Measurements on ZnTe (zinc blende, F-43m) find a highest zone-centre phonon of 177 cm⁻¹ (single crystal, 300 K, off-resonance Raman). At the DFT-PBE level, wurtzite ZnTe (remark: without LO-TO splitting) shows a maximum zone-center phonon frequency (no LO-TO splitting) of 171 1/cm.
According to DFT-PBE, cubic KCdF3 (remark: without LO-TO splitting) has a maximum zone-center phonon frequency (no LO-TO splitting) of 400 1/cm.
At the MACE-MPA-0 (machine-learned potential) level, RhCoCuAl [F-43m, no. 216] (remark: without LO-TO splitting) shows a maximum zone-center phonon frequency (no LO-TO splitting) of 289 1/cm.
At the PBEsol+D3(BJ) level, Ca3CSe [Pm-3m, no. 221] (remark: without LO-TO splitting) shows a maximum zone-center phonon frequency (no LO-TO splitting) of 403 1/cm.
According to SevenNet-0+D3(BJ) (machine-learned potential), Au2S [Pn-3m, no. 224] (under 6 GPa pressure) (remark: without LO-TO splitting) has a maximum zone-center phonon frequency (no LO-TO splitting) of 445 1/cm.
According to SevenNet-0 (machine-learned potential), YMn2O4 [C2/c, no. 15] (remark: not the ground state; without LO-TO splitting) has a maximum zone-center phonon frequency (no LO-TO splitting) of 551 1/cm.
At the Stillinger-Weber (force field) level, ordered Cd0.25Hg0.75S0.25Te0.75 [Pmm2, no. 25] (remark: without LO-TO splitting) shows a maximum zone-center phonon frequency (no LO-TO splitting) of 326 1/cm.
Experiment gives Na2WO4 (Fd-3m) a highest zone-centre phonon of 930 cm⁻¹ (cubic spinel, ceramic, Raman spectroscopy). At the SevenNet-l3i5 (machine-learned potential) level, spinel Na2WO4 (remark: without LO-TO splitting) shows a maximum zone-center phonon frequency (no LO-TO splitting) of 874 1/cm.
At the PET-MAD-S 1.6 (machine-learned potential) level, ordered In0.5Ga0.5N [P3m1, no. 156] (uniaxial strain ε = -1.5% along [1-100]) (remark: without LO-TO splitting) shows a maximum zone-center phonon frequency (no LO-TO splitting) of 665 1/cm.
At the SevenNet-0 (machine-learned potential) level, Hf5P5O2 [C2/m, no. 12] (remark: doubtful: it relaxed to a cell whose proportions differ from the given one's by over 8%; without LO-TO splitting) shows a maximum zone-center phonon frequency (no LO-TO splitting) of 414 1/cm.
According to DFT-PBEsol, Ag4OI2 [I4/mmm, no. 139] (remark: without LO-TO splitting) has a maximum zone-center phonon frequency (no LO-TO splitting) of 432 1/cm.
According to DFT-PBEsol, CsHgSb [P6_3/mmc, no. 194] (remark: without LO-TO splitting) has a maximum zone-center phonon frequency (no LO-TO splitting) of 134 1/cm.
According to DFT-PBEsol, Th2BiN2 [I4/mmm] (at 2 GPa) (remark: without LO-TO splitting) has a maximum zone-center phonon frequency (no LO-TO splitting) of 557 1/cm.
According to PET-OMAD-S (machine-learned potential), TaSiC2 [P63mc] (remark: without LO-TO splitting) has a maximum zone-center phonon frequency (no LO-TO splitting) of 751 1/cm.
At the PET-OMat-S (machine-learned potential) level, CuZn2ScSe4 [I-42m, no. 121] (remark: without LO-TO splitting) shows a maximum zone-center phonon frequency (no LO-TO splitting) of 272 1/cm.
At the PET-OMat-S (machine-learned potential) level, BaZrGa6 [P4/mmm] (remark: without LO-TO splitting) shows a maximum zone-center phonon frequency (no LO-TO splitting) of 174 1/cm.
At the PET-OMAD-S (machine-learned potential) level, Cu2HgBr4 [I-42m, no. 121] (remark: without LO-TO splitting) shows a maximum zone-center phonon frequency (no LO-TO splitting) of 172 1/cm.
At the PBE+D3(BJ) level, WSeTe [P6_3mc, no. 186] (ε = +2% along [11-20], all other strain components zero) (remark: without LO-TO splitting) shows a maximum zone-center phonon frequency (no LO-TO splitting) of 277 1/cm.
At the DFT-PBEsol level, Ta3VS10 [Pm] (remark: without LO-TO splitting) shows a maximum zone-center phonon frequency (no LO-TO splitting) of 606 1/cm.
At the PET-OMAD-S (machine-learned potential) level, GaAlO3 [R32, no. 155] (under 2.5 GPa pressure) (remark: without LO-TO splitting) shows a maximum zone-center phonon frequency (no LO-TO splitting) of 705 1/cm.
According to RPBE, InBi [Fm-3m, no. 225] (remark: without LO-TO splitting) has a maximum zone-center phonon frequency (no LO-TO splitting) of 79 1/cm.
At the DFT-PBE level, HgAl2Se4 [Fd-3m, no. 227] (remark: without LO-TO splitting) shows a maximum zone-center phonon frequency (no LO-TO splitting) of 356 1/cm.
At the SevenNet-l3i5 (machine-learned potential) level, ZnNiB [Pmn2_1, no. 31] (remark: without LO-TO splitting) shows a maximum zone-center phonon frequency (no LO-TO splitting) of 562 1/cm.
According to PET-OMAD-S (machine-learned potential), a sheet of TaS2 (+2.4% biaxial strain in its plane) (remark: without LO-TO splitting) has a maximum zone-center phonon frequency (no LO-TO splitting) of 374 1/cm.
At the PET-OMat-S (machine-learned potential) level, a sheet of Sb2Te3 (+1.6% uniaxial strain along a shortest lattice vector) (remark: without LO-TO splitting) shows a maximum zone-center phonon frequency (no LO-TO splitting) of 166 1/cm.
At the DFT-PBE level, Ru2CoAl3 [Pmmm] (remark: without LO-TO splitting) shows a maximum zone-center phonon frequency (no LO-TO splitting) of 376 1/cm.
According to PET-MAD-S 1.6 (machine-learned potential), B2 BeNi ((001) in-plane biaxial strain of -1.6%) (remark: without LO-TO splitting) has a maximum zone-center phonon frequency (no LO-TO splitting) of 512 1/cm.
At the DFT-PBEsol level, SrSn3 [Pm-3m, no. 221] (remark: without LO-TO splitting) shows a maximum zone-center phonon frequency (no LO-TO splitting) of 152 1/cm.
At the PET-OMat-S (machine-learned potential) level, SbAlPAs [Pmn21] (remark: without LO-TO splitting) shows a maximum zone-center phonon frequency (no LO-TO splitting) of 437 1/cm.
At the MACE-MPA-0 (machine-learned potential) level, NaLaTi2S6 [P4/mmm] (remark: without LO-TO splitting) shows a maximum zone-center phonon frequency (no LO-TO splitting) of 360 1/cm.
At the DFT (r2SCAN) level, NbMo [Pm-3m, no. 221] (remark: without LO-TO splitting) shows a maximum zone-center phonon frequency (no LO-TO splitting) of 256 1/cm.
At the DFT-PBEsol level, TiWAl [P-6m2] (remark: without LO-TO splitting) shows a maximum zone-center phonon frequency (no LO-TO splitting) of 303 1/cm.